First-principles data

DFT-PBEsol gives YLa in P-6m2 a density of states N(E) averaged over approximately EF ± 0.2 eV of 1.926 states/eV per atom, an average vF of 2.705 10⁵ m/s, a GH of 17.11 GPa, an aggregate Young's modulus Y (VRH) of 43.97 GPa, an elastic stiffness c11 of 56.59 GPa and an elastic stiffness c12 of 19.63 GPa.
DFT (LDA) predicts that BaSrCdF6 in Imm2 (remark: doubtful) has a directionally averaged hole effective mass (harmonic mean) of 4.492 mₑ.
DFT-r2SCAN predicts that PbCdSn2Se4 in C2/m (+1.5% biaxial strain in the (010) plane) has a computed energy gap of 0.57 eV.
BEEF-vdW predicts that ordered BaHf0.5Zr0.5P2 in P2/m has a density of states N(E) averaged over approximately EF ± 0.2 eV of 0.150 states/eV per atom.
CHGNet 0.3.0+D3(BJ) (machine-learned potential) predicts that Cd3Zn2Se3STe in Cm has a mean atomic volume of 26.3 Å3/atom.
MS-B86bl gives Ca2ZrFeO6 in Fm-3m (on the lattice of Ba2ZrFeO6) a total magnetic moment per atom of 0.20 μ_B/atom.
PET-OMat-S (machine-learned potential) predicts that Cu2Au2Ag in C2/c (+1.5% biaxial strain in the (001) plane) has a mean atomic volume of 15.8 Å3/atom.
v2-sregTM predicts that HfTi4S4Se6 in P3m1 (-3.6% uniaxial strain along [1-100], other dimensions held) has a computed energy gap of 0.00 eV.
DFT-r2SCAN predicts that MoNi5 in Cmmm (at 2 GPa) has a mean atomic volume of 11.1 Å3/atom.
DFT-HSE06 predicts that MgMnNi4Au2N2 in I4/mmm (-1% biaxial strain in the (100) plane) (remark: not the ground state) has a density of states N(E) averaged over approximately EF ± 0.2 eV of 0.145 states/eV per atom, a spin polarisation near the Fermi level of -18.19 % and a maximum atom-resolved spin moment of 3.462 Bohr magnetons.
r2SCAN+D3(BJ) predicts that ordered Sr2TeBr0.5Cl1.5 in Cm has a computed energy gap of 3.39 eV.
DFT-HSE06 predicts that MgYIr2In2 in P-3m1 has a mean atomic volume of 19.7 Å3/atom.
HSE12s gives Al2PSb in C2/m (on the lattice of Ga2PSb) a density of states N(E) averaged over approximately EF ± 0.2 eV of 0.324 states/eV per atom and an average vF of 9.852 10⁵ m/s.
DFT-PBEsol predicts that CaRuGa2 in P4/mmm has a ΔHf of -0.38 eV/atom.
PET-OMat-S (machine-learned potential) gives ordered Mg0.2Cd0.4Zn0.4S in Imm2 (-0.5% biaxial strain in the (001) plane) a mean atomic volume of 23.0 Å3/atom.
GAM predicts that CsAg2Cl3 in Immm (on the lattice of RbAg2Cl3) (remark: without LO-TO splitting) has an ω_max(Γ) of 197 cm⁻¹.
DFT-r2SCAN gives K2Ag2ThS4 in C2/m (-0.8% uniaxial strain along [100]) a mean atomic volume of 25.2 Å3/atom.
DFT-r2SCAN gives rhombohedral perovskite lanthanum gallium oxide (+2.4% uniaxial strain along [1-100]) (remark: without LO-TO splitting) an ω_max(Γ) of 705 cm⁻¹.
PBEsol+D3(BJ) predicts that Cd3HgZn2Se6 in Cm (remark: doubtful: it includes the strain energy of another functional's geometry) has a ΔHf of -0.44 eV/atom.
PET-OMat-S (machine-learned potential) predicts that Ag2CdGeS2Te2 in Fmm2 has a mean atomic volume of 28.1 Å3/atom.
PET-OMat-S+D3(BJ) (machine-learned potential) predicts that RbCuTe in P63/mmc has an elastic stiffness c44 of 15.61 GPa, a νH of 0.236, a polycrystalline longitudinal sound velocity of 3.382 km s⁻¹, a vt (polycrystal) of 1.988 km s⁻¹ and a Debye characteristic temperature from elastic data of 211.5 K.
DFT-PBEsol gives PdIrGe in P63mc a ρ(300 K) of 10.1 μΩ-cm.
PET-OMat-S (machine-learned potential) gives Ca2Co2AgAuGe4 in C222 (remark: not the ground state) a ΔHf of -0.30 eV/atom.
r2SCAN+rVV10 gives RuPd2NiGe2 in P-4m2 a ΔHf of -0.30 eV/atom.
DFT-r2SCAN gives CuPtSb in F-43m a mean atomic volume of 18.9 Å3/atom.
DFT-PBEsol predicts that ordered Na0.25Li0.75Cl0.5I0.5 in C2 has a B0 of 18 GPa.
PBEsol+DMFT gives VPtAl in F-43m a largest long-lived d-shell local moment in the paramagnetic state of 0.088 Bohr magnetons and a largest instantaneous d-shell magnetic moment of 1.958 Bohr magnetons.
MGGAC predicts that LiZnPO4 in I-4 has a me* of 0.54 mₑ.
PET-OMAD-S (machine-learned potential) predicts that CsCl-type RuSi in Pm-3m (+1.12% shear strain between [110] and [001]) (remark: without LO-TO splitting) has an ω_max(Γ) of 254 cm⁻¹.
DFT-r2SCAN gives xenotime-type lutetium(III) phosphate (at 16 GPa) a ΔV/V0 of -7.764 %.
Experiment gives SrSn4 (Cmcm) a volume of 28.32 Å³/atom (293 K, diffraction). DFT-HSE06 gives SrSn4 in I4/mmm a mean atomic volume of 31.4 Å3/atom.
DFT-PBEsol gives Mg6IrCu2 in P-3m1 a mean atomic volume of 16.9 Å3/atom.